Computed values

r2SCAN+rVV10 predicts that In3AsTe2Br2 [No. 156] has a density of 5.02 g/cm³, an energy above competing phases of 28 meV/atom and a cohesive energy of 2.95 eV/atom.
r²SCAN predicts that NiPo [P63/mmc] has a density of 11.01 g/cm³, an energy above competing phases of 102 meV/atom, a cohesive energy of 3.37 eV/atom and a states at Fermi level of 0.60 per eV per atom.
optB86b-vdW gives SnI2Cl6 [No. 12] a volume of 31.7 Å³/atom.
GGA-PBE gives ScCrC2 [No. 194] (wavelength: 633, thickness: 10) a chroma C* of 12, a share of sunlight that a flat surface absorbs of 44 %, a transmittance of daylight through a film 10 nm thick of 44 %, a width of the hyperbolic range of photon energy of 0.00 eV and a contrast of the reflectance between polarisations at 633 nm of 10 points.
PBEsol, Reuss's bound at 300 K gives Er2AlGe2 [P4/mbm] a Reuss bulk modulus at 300 K by PBEsol of 82.2 GPa.
optB86b-vdW predicts that TiGeTe [No. 129] has a density of 7.11 g/cm³ and a states at Fermi level of 0.32 per eV per atom.
rev-vdW-DF2 gives TaSeS [R3m] a volume of 20.6 Å³/atom.
r2SCAN+D4 gives demicheleite-(Br) (BiSBr) [Pnma] a density of 6.40 g/cm³ and an energy above competing phases of -35 meV/atom. Experimentally, it has a density of 6.83 g/cm³ (298 K, X-ray).
phonons alone in PBEsol, at 300 K gives Heusler ScPd2Al a mean free path of electrons at 300 K of 5.3 nm.
r2SCAN+rVV10 predicts that ScCuP2 [No. 129] has a share of sunlight that a flat surface absorbs of 45 %, a plasmonic quality −ε1/ε2 at 1550 nm of 0.78, a reflectance at 1550 nm of 71 % and a contrast of the reflectance between polarisations at 1550 nm of 38 points.
r2SCAN+rVV10 gives rhombohedral RbGeI3 [No. 160] a density of 4.34 g/cm³, an energy above competing phases of 33 meV/atom and a cohesive energy of 2.71 eV/atom.
r²SCAN gives Dy2NiAs2 [R-3m] a density of 8.68 g/cm³, an energy above competing phases of 24 meV/atom and a states at Fermi level of 0.18 per eV per atom.
r2SCAN+rVV10 gives KSnF3 [No. 161] a highest vibration at Γ, without the longitudinal shift of 463 cm⁻¹, a strongest Raman line between 120 and 400 cm⁻¹ of 345 cm⁻¹, a scattering efficiency of the strongest Raman line between 120 and 400 cm⁻¹ of 52.9 10⁻⁹ per cm and steradian, a scattering efficiency of all the Raman lines between 120 and 400 cm⁻¹, longitudinal ones aside of 115.9 10⁻⁹ per cm and steradian and a share of the strongest Raman line between 120 and 400 cm⁻¹ in the spectrum's area of 22 %.
GGA-PBEsol gives Cr3GeC [No. 63] (wavelength: 633, thickness: 10) a least plasma energy over polarisations of 2.54 eV, a ratio of the second-greatest to the greatest of the three principal plasma energies of 0.96, a reflectance at 633 nm of 59 %, a plasmonic quality −ε1/ε2 at 633 nm of 0.05, a lightness L* of 79 and a redness a* of 1.
HSE gives CsClF4 [No. 65] a net magnetic moment of 0.00 μB/atom.
r²SCAN gives Na2AuSb [No. 63] a formation energy of -0.55 eV/atom.
vdW-DF3-opt2 predicts that NO3Cl [No. 11] has a density of 2.03 g/cm³.
r²SCAN predicts that Li2CS3 [No. 15] has a net magnetic moment of 0.00 μB/atom.
DD-r2SCANH with spin-orbit coupling predicts that spinel Na2WO4 has a theoretical band gap of 8.88 eV.
r²SCAN predicts that MoRuGe [No. 62] has a net magnetic moment of 0.00 μB/atom.
r2SCAN with independent particles and HSE06's gap predicts that Sn2BrF3 [P213] has an electronic permittivity by independent particles of 3.97, a Abbe number of 15.5, a spread of the onset of absorption between polarisations of 0.00 eV, a limiting solar efficiency of a film 500 nm thick of 0.0 % and an absorption coefficient at 589 nm of 0.00 per μm.
r²SCAN gives AlB2-type UB2 a volume of 11.1 Å³/atom. When UB2 (P6/mmm) is measured, the volume is 11.28 Å³/atom (diffraction).
r²SCAN predicts that Li2BeCl4 [I-42m] has a density of 1.80 g/cm³, an energy above competing phases of 6 meV/atom and a cohesive energy of 3.63 eV/atom.
HSE06+D3 predicts that SbSBr [No. 12] has a theoretical band gap of 2.07 eV. Experiment gives SbSBr (Pnma) a band gap of 2.2 eV (single crystal, photoconductivity spectrum).